Computed values

HSE06 hybrid DFT gives rhombohedral lithium fluoride (space group R3m) a V/N of 8 Å3/atom. When LiF (Fm-3m) is measured, the volume is 8.17 Å³/atom (diffraction).